DFT results

Within revPBE, Heusler Pd2ZrAl (Fm-3m) is found to have a lattice constant a of 6.494 Å. In experiments on it, a = 6.394 Å (polycrystal, powder X-ray diffraction).